crystal  space group  case  expt.  functional  remark  result
LaPb$_{2}$TaO$_{6}$  C2/m  -  -  MACE-MPA-0 (machine-learned potential)  -  lowest zone-centre optic mode frequency (negative when imaginary) -47.25 cm^-1
Sc$_{4}$InN$_{5}$  Immm  +0.8% biaxial strain in the (010) plane  -  PET-MAD-S 1.6 (machine-learned potential)  -  volume per atom 11.7 A^3/atom
rock-salt NbC  Fm-3m  -  -  SCAN  -  N(E) within ~0.2 eV of E$_{F}$ 0.350 states/eV per atom; mean Fermi velocity ⟨v$_{F}$⟩ 8.516 10⁵ m/s
Pt$_{3}$In$_{3}$Sn$_{2}$  Pmm2  -1% biaxial strain in the (100) plane  -  MACE-MPA-0 (machine-learned potential)  -  volume per atom 22.8 A^3/atom
ZrReS$_{2}$Te$_{2}$  P$\bar{6}$m2  at 1.5 GPa  -  r²SCAN+D3(BJ)  -  volume per atom 22.0 A^3/atom
HInO$_{2}$  Pmn2$_{1}$  -2.4% biaxial strain in the (001) plane  -  GGA-PBE  doubtful  hole eff. mass (directional harmonic avg.) 1.626 m_0
NbP  I41md  -  highest zone-centre phonon 391 cm⁻¹ (single crystal, Raman at room temperature)  GGA-PBE  without LO-TO splitting  highest-frequency Γ mode without LO–TO splitting 381 cm^-1
ZrSn2  Fddd  -  -  LDA  -  N(E) within ~0.2 eV of E$_{F}$ 0.388 states/eV per atom